Simulation summary

Calculations on Zr₂TiS₄Se₂ (Cm) with HSE06+D3(BJ) yield a theoretical energy band gap of 1.1 eV.
With DD-r2SCANH, we obtain for CaMgTeSO₈ (P3m1) a theoretical energy band gap of 6.8 eV.
With HSE03, we obtain for the (112̄0) surface of Sr₂PdAl (R3m) (13.1 Å film) a theoretical energy band gap of 0.0 eV.
With HSE06+D3, we obtain for Al2SnI6 (R3) a theoretical energy band gap of 2.8 eV.
Calculations on the (101̄1) surface of Pd₂NiGe₄ (R3̄m) (9.9 Å film) with hybrid DFT (HSE06) yield a theoretical energy band gap of 0.0 eV.
Calculations on the (100) surface of LaPt₃Sb (I4mm) (10.4 Å film) with r2SCAN+D3(BJ) yield a theoretical energy band gap of 0.0 eV.
With hybrid DFT (HSE06), we obtain for the (010) surface of Al₅P₄As (Cm) (5.8 Å film) a theoretical energy band gap of 1.0 eV.
Calculations on K₃RbCl₈F₄ (I4/mmm) with HSE12 yield a theoretical energy band gap of 4.6 eV.
Calculations on the (110) surface of Hf₂Zn₂Ga (Cmmm) (12.0 Å film) with mTASK yield a theoretical energy band gap of 0.0 eV.
Calculations on LaZr2Sn (Cmcm) with DFT-PBEsol yield a theoretical energy band gap of 0.0 eV.
Experiment gives bulk CoPS (pyrite-type derivative, tetragonal) a band gap of 0.4 eV (298 K). With PBEsol+DMFT, we obtain for the (010) surface of CoPS (Pmn2₁) (4.4 Å film) a theoretical energy band gap of 0.0 eV.
Experimentally, bulk Cr2B (Fddd) has a band gap of 0 eV (a metal, no gap). With DFT (r2SCAN), we obtain for the (010) surface of Cr2B (Fddd) (5.5 Å film) a theoretical energy band gap of 0.0 eV.
Calculations on K3ScH4F2 (P-1) with hybrid DFT (HSE06) yield a theoretical energy band gap of 4.3 eV.
Calculations on the (0001) surface of Ta₃W (R3̄m) (4.7 Å film) with hybrid DFT (HSE06) yield a theoretical energy band gap of 0.0 eV.
Calculations on TaNbO₅ (Cm) with hybrid DFT (HSE06) yield a theoretical energy band gap of 4.4 eV.
Experiment gives bulk CuGaSe2 (chalcopyrite, I-42d) a band gap of 1.73 eV (low temperature). Calculations on the (110) surface of chalcopyrite CuGaSe₂ (4.0 Å film) with HSEsol yield a theoretical energy band gap of 2.8 eV.
Calculations on the (0001) surface of TaZn₃ (P6₃/mmc) (20.0 Å film) with vdW-DF3-opt1 yield a theoretical energy band gap of 0.0 eV.
Calculations on a sheet of Ge2Si3C5 (Imm2) (1 layer) with DFT-PBEsol yield a theoretical energy band gap of 0.0 eV.
Calculations on the (101) surface of Co₂PtNi₂Al₅ (P4/mmm) (5.5 Å film) with DFT-PBEsol yield a theoretical energy band gap of 0.0 eV.
With HSEsol+SOC, we obtain for Ti6CuTeSe (P-6) a theoretical energy band gap of 0.0 eV.
Calculations on the (100) surface of TiSiNbGe3 (C2) (4.3 Å film) with hybrid DFT (HSE06) yield a theoretical energy band gap of 0.0 eV.
With HSE12s+SOC, we obtain for the (100) surface of HfPdGa₂ (Pnma) (13.0 Å film) a theoretical energy band gap of 0.0 eV.
Calculations on the (010) surface of Ti2CrCN2 (Immm) (8.3 Å film) with HISS yield a theoretical energy band gap of 0.0 eV.
Calculations on the (101) surface of CaLaCo4Ge4 (P4/mmm) (11.1 Å film) with hybrid DFT (HSE06) yield a theoretical energy band gap of 0.0 eV.